Calculated properties

| Formula | Symmetry | Case | experimental value | Functional | Result |
|---|---|---|---|---|---|
| cubic potassium manganese trichloride | - | at 2 GPa | KMnCl3 (orthorhombic, Pnma) at ambient pressure: ordered moment = 3.78 μB (for Mn, 1.4 K) | LDA | hole effective mass (harmonic mean over directions) 0.948 m_e; maximum local spin moment 4.124 μB |
| W<sub>2</sub>CrTe<sub>4</sub>Se<sub>2</sub> | P3m1, trigonal | magnetic moments reversed on every other (10-10) plane | - | HSE | theoretical energy gap 0.00 eV |
| PtAgCuAl | Pmmm, orthorhombic | - | - | r²SCAN | lattice parameter along the a axis 3.592 Å; b-axis lattice constant 3.868 Å; unit-cell parameter c 4.148 Å; density ρ 11.34 g/cc; nearest-neighbor distance averaged over all atoms 2.639 Å; smallest first-neighbour distance of aluminum 2.639 Å |
| ScGe<sub>3</sub>O<sub>6</sub>H<sub>3</sub> | R3m, rhombohedral | at 6 GPa | - | r²SCAN | average electron effective mass 0.70 m_e |
| GeSi<sub>5</sub> | P2/c, monoclinic | biaxially strained by +3% in the (001) plane, cell otherwise fixed | - | TPSSh | theoretical energy gap 0.86 eV |
| LaInGeN2O2 | P3m1 | - | - | DD-RSH-CAM | theoretical energy gap 2.19 eV |
| C<sub>6</sub>H<sub>10</sub>O<sub>3</sub> | P3<sub>2</sub>, trigonal | at 6 GPa | C6H10O3 (P32) at ambient pressure: volume = 8.81 Å³/atom (180 K, diffraction) | HSE06+D3(BJ) | average volume per atom 6.7 Å^3/atom |
| BePb<sub>4</sub>S<sub>3</sub>Se<sub>2</sub> | I4/mmm, tetragonal | - | - | PET-OMAD-S (machine-learned potential) | formation energy from the elements -0.44 eV atom⁻¹ |